DFT results

Within GGA-PBEsol, Br-site Cl (ClBr) in a sheet of MoAsBr (1/12 substitution) (remark: doubtful) is found to have an electron affinity of 5.27 eV.

GeSi2N4 (Pm) was studied in GGA-PBE, where its calculated band gap equals 3.49 eV.

Within GGA-PBE, GaAl4As5 (100) (Imm2) (6.0 Å thin film) is found to have an ionization potential of 5.27 eV.

Within GGA-PBEsol, Zr substituting for Y in YSc2InN4 (I-4m2) (1 in 4) is found to have a calculated HOMO-LUMO gap of 0.000 eV.

Within MACE-MPA-0+D3(BJ) (machine-learned potential), the (100) surface of CdSnO3 (C2/m) (17.4 Å film) is found to have a surface energy σ of 0.85 J m⁻².

Within GGA-PBE, Hf-site Ta (TaHf) in a sheet of WHfSTe3 (25% Ta substitution) (remark: doubtful) is found to have an E_vac − EF of 4.82 eV.

A (11-20) film of LaLuO3 (lanthanum lutetium oxide) (~8 Å thick, indexed on the ordered crystal's axes, outermost La replaced by Y) was studied in RPBE, where its calculated Eg (direct) equals 2.675 eV.

A sheet of Tl3As5O9 (P31m) (1 layer) was studied in PBE0@PBE, where its calculated band gap equals 3.84 eV.

Within PET-MAD-S 1.6 (machine-learned potential), PbPd2As2 (P4/nmm) is found to have a V/N of 19.9 Å³/atom.

Within PBEsol+D3(BJ), Cd2HgSeTe2 (010) (Imm2) (9.2 Å thin film) is found to have an electron affinity of 4.36 eV.

Ni-site Al (AlNi) in CoNi3Si8 (Pm-3m) (1/6 substitution) was studied in GGA-PBEsol, where its N(E) within ~0.4 eV of EF equals 0.291 states/eV per atom.

Heusler TiRu2Al (110) (Fm-3m) (17.0 Å thin film) was studied in GGA-PBE, where its N(E) within ~0.2 eV of EF equals 0.746 states/eV per atom.

Within DFT-LDA, PbCdHgSeTe2 (Cm) (remark: doubtful: it includes the strain energy of another functional's geometry) is found to have a ΔH_mix relative to PbCd2SeTe2 (Cm) and PbHg2SeTe2 (Cm) of 4.080 meV per atom.

Y3GaSc6N10 (Pm) was studied in AM05 (remark: doubtful: it includes the strain energy of another functional's geometry), where its formation energy from the elements equals -1.86 eV per atom.

Within r2SCAN+rVV10, a sheet of GeBi2Te4 (R-3m) (2-layer) is found to have a cleaving energy of 0.29 J m⁻².

Sc-site Mg (MgSc) in zinc blende scandium nitride (12.5% Mg substitution) was studied in GGA-PBEsol, where its lattice parameter a equals 4.832 Å, its ⟨d⟩ from the doped site to its 4 NNs equals 2.129 Å and its volume change per atom equals -0.428 %.

Within GGA-PBEsol, the (001) surface of scheelite-type NaO4I (I41/a) (14.7 Å film) is found to have a surface energy σ of 0.20 J m⁻².

orthorhombic dimolybdenum carbide (001) (10.4 Å thin film) was studied in GGA-PBE, where its E_vac − EF equals 3.69 eV. In the lab, Mo2C (phase not stated) shows a work function of 4.74 eV.

Within DFT-LDA, a (0001) film of NbSi2 (about 9 Å thick) is found to have a N(E) within ~0.2 eV of EF of 0.772 states/eV per atom.

Within MACE-MPA-0 (machine-learned potential), N-site O (ON) in InBNSb (R3m) (1/7 substitution) is found to have a ΔE_sub of -2.49 eV.

Within GGA-PBEsol, MgHgSe2 (11-20) (R3m) (4.3 Å thin film) is found to have an electron affinity of 3.91 eV.

A sheet of Ge2SSe (Pmc21) (3-layer) was studied in LAK (remark: doubtful), where its ionization potential equals 4.70 eV. In the lab, Ge2SSe (alloy, Pnma) shows an ionisation energy of 5.6 eV (XPS).

TiCoSi (100) (Pnma) (12.2 Å thin film) was studied in RPBE, where its N(E) within ~0.2 eV of EF equals 0.932 states/eV per atom.

Within PET-OMat-S (machine-learned potential), a neutral Ni vacancy (VNi) in CoNiCu4 (R-3m) (24-atom supercell, elemental reference states) is found to have a formation energy of 0.08 eV.

A (110)-oriented surface of stishovite (silica) (11.8 Å thin film) was studied in HSE06@PBE, where its ionization potential equals 9.30 eV. When SiO2 (amorphous) is measured, the ionisation energy is 9.4 eV.

Within GGA-PBEsol, S-site Sb (SbS) in a sheet of MoS2 (molybdenum disulfide) (12.5% Sb substitution) is found to have a vertical height h between the lowest and highest atoms of 3.659 Å, a ⟨d⟩ from the doped site to its 3 NNs of 2.780 Å and a relative change in area per atom of 0.583 %.

Within SevenNet-0+D3(BJ) (machine-learned potential), Na2CeYSe4 (C2/m) is found to have a frequency of the lowest Γ-point optical mode (negative values denote imaginary frequencies) of 61.97 1/cm.

Neutral S on the Pd site (SPd) in orthorhombic palladium disulfide (Pbca) (24-atom simulation cell, Pd-rich chemical potentials) was studied in PET-OMat-S (machine-learned potential) (remark: doubtful: it includes the strain energy of another functional's geometry), where its formation energy equals 2.70 eV.

Within GGA-PBE, NbW2Mo (Imm2) is found to have a N(E) within ~0.2 eV of EF of 0.425 states/eV per atom and a Fermi velocity averaged over the Fermi surface of 7.467 10⁵ m/s.

Within GGA-PBEsol, W substituting for Nb in β-Nb2N (P-31m) (1 in 18) is found to have a lattice parameter a of 5.257 Å, a c of 4.938 Å, a ⟨d⟩ from the doped site to its 3 NNs of 2.110 Å and a volume change per atom of -0.531 %.

Within HSE06@PBE, SnSi2 (11-20) (P3m1) (4.1-Å-thick slab passivated with hydrogen) is found to have an electron affinity of 2.72 eV.

Within GGA-PBE, neutral H in an interstitial position (H_{i}) in GaAl2N3 (Immm) (30-atom simulation cell) is found to have a maximum host-atom displacement Δr_max of 0.212 Å.